First-principles data

Crystal; Space group; System; Method; Remark; Result; lab value
CuAlPt2W2; P21/m; -3% biaxial strain parallel to (001); DFT (PBEsol); -; volume 14.1 Å³ per atom; -
Sn9Si2C; P3m1; -2.4% uniaxial strain along [1-100]; r2SCAN meta-GGA; -; mean transverse strain 0.613 %; -
Li2ZnSiTe4; I-42m; -; TASK; -; mean electron mass 0.29 electron masses; -
CdGeO3; R-3c; under 10 GPa pressure; DFT (PBEsol); without LO-TO splitting; top optical phonon 784 cm⁻¹; -
ordered MgS0.625Se0.25Te0.125; P3m1; -; DFT (PBEsol); -; volume 24.6 Å³ per atom; -
fergusonite LuNbO4; C2/c; on the lattice of DyNbO4; HSE06 hybrid DFT; -; "calculated smallest direct gap 5.379 eV; hole mass (harmonic mean over directions) 1.676 m_e"; -
Fe2Zr2Ta3; C2/m; -2.4% biaxial strain parallel to (001); r2SCAN meta-GGA; -; "lattice constant a 10.30 Å; lattice constant b 3.056 Å; lattice constant c 8.020 Å; density 11.64 g/cm³; mean distance to the nearest neighbour 2.478 Å; shortest distance from Zr to its first shell of neighbours 2.572 Å"; -
KNaMnH6; P42/mmc; -; r2SCAN meta-GGA; -; largest spin moment on one atom 2.413 μB; -
ordered Cd0.75Mg0.125Zn0.125S0.75Se0.25; Fmm2; (010) plane strained biaxially by +3.6%, remaining dimensions unchanged; AK13; -; calculated band gap 2.41 eV; -
SnCo2Hf; Pm-3m; -; DFT-LDA; -; "spin polarisation near the Fermi level -2.69 %; largest spin moment on one atom 0.084 μB"; -
SiC; P4122; -; DFT (PBEsol); -; volume 10.9 Å³ per atom; SiC (R3m): volume 10.36 Å³/atom (diffraction)
AlPd3Mn2; P4mm; ferromagnetic (101) sheets with alternating magnetization; DFT (PBEsol); -; net moment 0.00 μB per atom; -